Calculated properties

[HSE] orthorhombic Ta3LaO9 in Pnma, orthorhombic: theoretical lowest direct band-gap energy E_dir = 4.340 eV
[PBEsol+SOC] ScF3 in P63/mmc: theoretical lowest direct band-gap energy E_dir = 5.139 eV
[HSE06+D3(BJ)] monoclinic Pt2SnSe6 in C2/m, monoclinic, +1% strain along [010], no Poisson relaxation: theoretical lowest direct band-gap energy E_dir = 1.517 eV
[PBE0] orthorhombic Au3AsS4 in Pmn21, orthorhombic (remark: doubtful): theoretical lowest direct band-gap energy E_dir = 1.095 eV
[GW (G0W0 from r²SCAN)] monoclinic C10H10Br6IN2P in C2/m, monoclinic, at a pressure of 2 GPa: theoretical lowest direct band-gap energy E_dir = 2.483 eV
[HSE06@PBE] wurtzite BeO: theoretical lowest direct band-gap energy E_dir = 9.507 eV [expt.: band gap 10.5 eV (wurtzite, approximate value)]
[HSE] monoclinic HgPbBeSe3 in Cm, monoclinic: theoretical lowest direct band-gap energy E_dir = 2.181 eV
[vdW-DF] 3R-CuLaO2, ε_biax = -3% in the (11-20) plane: theoretical lowest direct band-gap energy E_dir = 2.646 eV
[HSE06+D3] rhombohedral C5N4 in R3c, rhombohedral, at a pressure of 1 GPa: theoretical lowest direct band-gap energy E_dir = 7.419 eV
[r²SCAN] monoclinic LuYLa2O6 in Pm, monoclinic: theoretical lowest direct band-gap energy E_dir = 4.569 eV
[r²SCAN+D3(BJ)] trigonal Ga3In5Te4Se4 in P3m1, trigonal, ε_biax = -1% in the (0001) plane: theoretical lowest direct band-gap energy E_dir = 0.498 eV
[r²SCAN] monoclinic GaB4AsSb4 in Cm, monoclinic, ε_biax = -1.2% in the (001) plane (remark: doubtful: the gap is so narrow that the bands may be crossed or inverted): theoretical lowest direct band-gap energy E_dir = 0.315 eV
[GGA-PBEsol] Sr4Ga6O12S in I-43m, +2.25% biaxial strain in the (001) plane, other dimensions held: theoretical lowest direct band-gap energy E_dir = 2.298 eV
[HSE06@PBE] tetragonal Hf3SrBa2O9 in P4/mmm, tetragonal, at a pressure of 6 GPa: theoretical lowest direct band-gap energy E_dir = 5.672 eV
[optB88-vdW] In4Te2SeS in R3m: theoretical lowest direct band-gap energy E_dir = 0.261 eV
[PBEsol+U] monoclinic Ti2K2O5 in C2/m, monoclinic: theoretical lowest direct band-gap energy E_dir = 3.699 eV
[r²SCAN] trigonal Zn2MgO3 in P3m1, trigonal: theoretical lowest direct band-gap energy E_dir = 1.760 eV [expt.: Zn2MgO3 (alloy, P63mc): band gap 3.99 eV (film, optical transmission)]
[r²SCAN] orthorhombic Ga2ScN3 in Amm2, orthorhombic: theoretical lowest direct band-gap energy E_dir = 1.166 eV
[HSE] Rb2K2ZnP2 in R-3m: theoretical lowest direct band-gap energy E_dir = 1.731 eV
[WC+SOC] tetragonal Cu2CsP in I41/amd, tetragonal, at a pressure of 2 GPa: theoretical lowest direct band-gap energy E_dir = 1.041 eV
[HSE] tetragonal AlCd2LiSe4 in I-4, tetragonal: theoretical lowest direct band-gap energy E_dir = 2.637 eV, m_h* (harmonic average over directions) = 0.458 m_e, polycrystalline shear modulus in the Voigt-Reuss-Hill approximation = 18.46 GPa, Hill Young's modulus E_H = 48.66 GPa, C11 = 60.56 GPa, C12 = 38.55 GPa
[HSE] monoclinic Y2C3N6 in C2/m, monoclinic, biaxially strained by +2.4% in the (001) plane, cell otherwise fixed: theoretical lowest direct band-gap energy E_dir = 3.819 eV
[MN15-L] Se2S in P21, -1.2% biaxial strain in the (001) plane: theoretical lowest direct band-gap energy E_dir = 2.321 eV
[HSE06+D3(BJ)] C18H12Br4 in P-1: theoretical lowest direct band-gap energy E_dir = 2.083 eV, m_h* (harmonic average over directions) = 0.592 m_e
[LAK] KNaZn3O4 in Cm: theoretical lowest direct band-gap energy E_dir = 1.826 eV
[r²SCAN] tetragonal Al2InAg3Se6 in I-4, tetragonal, at a pressure of 6 GPa: theoretical lowest direct band-gap energy E_dir = 1.475 eV
[HSE] Cs2PdIClBr2 in Pm: theoretical lowest direct band-gap energy E_dir = 2.583 eV, polycrystalline shear modulus in the Voigt-Reuss-Hill approximation = 4.93 GPa, Hill Young's modulus E_H = 12.31 GPa, Poisson's ratio (Hill) = 0.249, longitudinal wave velocity of the polycrystalline aggregate = 1.990 km/s, polycrystalline transverse sound velocity = 1.150 km/s
[HSE06+D3] trigonal BiSeBr in P3m1, trigonal: theoretical lowest direct band-gap energy E_dir = 1.994 eV, median optical excitation energy = 4.887 eV [expt.: BiSeBr (Pnma): smallest direct gap 1.54 eV (film, room-temperature photoluminescence peak)]
[HSE06+D3] triclinic C12H12Sb2S2 in P-1, triclinic, at a pressure of 3 GPa: theoretical lowest direct band-gap energy E_dir = 2.108 eV
[HSE06+D3] triclinic C6H4F8N2O6 in P-1, triclinic, uniaxial strain ∥ [100]: -0.5%: theoretical lowest direct band-gap energy E_dir = 6.434 eV
[HSE] chalcopyrite ZnSiP2, ε_biax = -1.6% in the (110) plane: theoretical lowest direct band-gap energy E_dir = 1.803 eV, m_h* (harmonic average over directions) = 0.296 m_e, energy relative to the unstrained structure = 6.160 meV/atom, half-trace of the in-plane stress tensor (compression negative) = -3.278 GPa [expt.: unstrained ZnSiP2 (I-42d): smallest direct gap 3.03 eV (80 K, thermoreflection), hole mass 0.4 m_e]
[r²SCAN] rhombohedral NaSbSe2 in R-3m, rhombohedral: theoretical lowest direct band-gap energy E_dir = 1.163 eV [expt.: NaSbSe2 (Fm-3m): band gap 1.3 eV (298 K, approximate)]